Computed values

With r2SCAN+rVV10, we obtain for TlLaCu2O4 (P4/mmm) a maximum magnetic moment on an individual atom of 0.47 Bohr magnetons, a saturation magnetic polarisation Js of 0.00 T and a min(E_non-FM) − EFM of -38 meV per magnetic atom.

Calculations on PtCeSi2 (Cmcm) with GGA-PBE yield a ρ of 8.59 g/cm³, a signed distance to the hull of all other phases (positive above) of -36 meV/atom, a cohesive energy of 5.74 eV atom⁻¹ and a D(EF) of 1.17 per eV per atom.

With GGA-PBE, we obtain for CrCe2N3 (Immm) a bulk elastic modulus of 174 GPa.

Calculations on FeCo3P2 (Pmn21) with r²SCAN yield a maximum magnetic moment on an individual atom of 2.30 Bohr magnetons, a saturation magnetic polarisation Js of 0.00 T, a magnitude of the spin polarisation P at the Fermi energy of 0.0 % and a min(E_non-FM) − EFM of -36 meV per magnetic atom.

When CrFeCoSi (alloy, Fm-3m) is measured, the saturation moment per atom is 0.705 μB (saturation magnetization). Calculations on CrFeCoSi (F-43m) with r²SCAN yield a net magnetization of 0.8 μ_B/atom.

Calculations on LuPtSn (P-62m) with r²SCAN yield a cell volume per atom of 21 A^3/atom.

With r²SCAN, we obtain for MnTl2Se4 (I-42d) a ρ of 5.83 g/cm³, a signed distance to the hull of all other phases (positive above) of 85 meV/atom and a cohesive energy of 2.92 eV atom⁻¹.

Calculations on CdBaS2 (Pnma) with G0W0 with the Wannier-Mott model (from r2SCAN) (remark: with the binding by the Wannier-Mott model) yield a theoretical optical bandgap at the G0W0/BSE level of 2.91 eV.

With r2SCAN+U+rVV10, we obtain for V2Ba3O7 (I4/mmm) a cell volume per atom of 14 A^3/atom.

Calculations on Mo5Li4O10 (C2) with r2SCAN+U yield a cell volume per atom of 11 A^3/atom.

In the lab, RbF (rock salt, Fm-3m) shows a band gap of 10.3 eV (mostly low-temperature values). With HSE, we obtain for RbF (P63/mmc) a theoretical direct band gap of 7.56 eV.

Calculations on K2Ag2HfTe4 (C222) with r2SCAN+rVV10 yield a formation energy per atom of -0.8 eV atom⁻¹.

With GGA-PBE, we obtain for Mn3Sb4 (C2/m) a formation energy per atom of 0.0 eV atom⁻¹.

With r²SCAN, we obtain for U7Si2P (Cm) a ρ of 14.23 g/cm³, a signed distance to the hull of all other phases (positive above) of 114 meV/atom, a cohesive energy of 5.46 eV atom⁻¹ and a D(EF) of 1.07 per eV per atom.

With r²SCAN, we obtain for Ir4NiY (P-6m2) a theoretical band gap Eg of 0.0 eV.

With r²SCAN, we obtain for Mn3Ni3SbAs2 (Imm2) a maximum magnetic moment on an individual atom of 3.76 Bohr magnetons, a saturation magnetic polarisation Js of 1.01 T, a magnitude of the spin polarisation P at the Fermi energy of 71 % and a min(E_non-FM) − EFM of 174 meV per magnetic atom.

Calculations on TiCrLi2O4 (Imma) with r2SCAN+rVV10 yield a ρ of 4.21 g/cm³, a signed distance to the hull of all other phases (positive above) of 44 meV/atom, a cohesive energy of 5.58 eV atom⁻¹ and a D(EF) of 0.19 per eV per atom.

Calculations on Sc4Pd3Sb4 (P-43m) with GGA-PBE yield a net magnetization of 0.0 μ_B/atom.

Calculations on Ti3B2N2 (R-3m) with GGA-PBE yield a formation energy per atom of -1.4 eV atom⁻¹.

Calculations on KSrMo2O6 (I-4m2) with r2SCAN+U yield a net magnetization of 0.0 μ_B/atom.

With r2SCAN+U, we obtain for MnCoK2O4 (I-4) a ρ of 3.62 g/cm³ and a D(EF) of 0.03 per eV per atom.

Calculations on Cr2KCsTe4 (R-3m) with r²SCAN yield a formation energy per atom of -0.8 eV atom⁻¹.

With GGA-PBE, we obtain for β-cristobalite AlPO4 (F-43m) a net magnetization of 0.0 μ_B/atom.

With r²SCAN, we obtain for BiAuCaBa (P4/nmm) a net magnetization of 0.0 μ_B/atom.